Calculated properties

Crystal & Symmetry & Case & Method & Remark & Result & measured \\
\hline
TiSiO4 & Cmmm & - & GW (G0W0@PBEsol) & - & calculated bandgap 2.85 eV & - \\
TiHfGe$_2$ & Cmmm, no. 65 & under uniaxial strain of +1.5% in the [010] direction & vdW-DF-C09 & - & volume 17.4 Å³/atom & - \\
InGaN2 & P3m1 & - & HSE06@PBE & - & calculated bandgap 1.35 eV & In0.5Ga0.5N (alloy, wurtzite, P63mc): band gap = 1.75 eV (film, 295 K, optical absorption) \\
CuNi & Cmmm, no. 65 & - & PBE & doubtful & density of electronic states g(E) within roughly 0.2 eV on either side of the Fermi level 0.858 states/eV per atom & - \\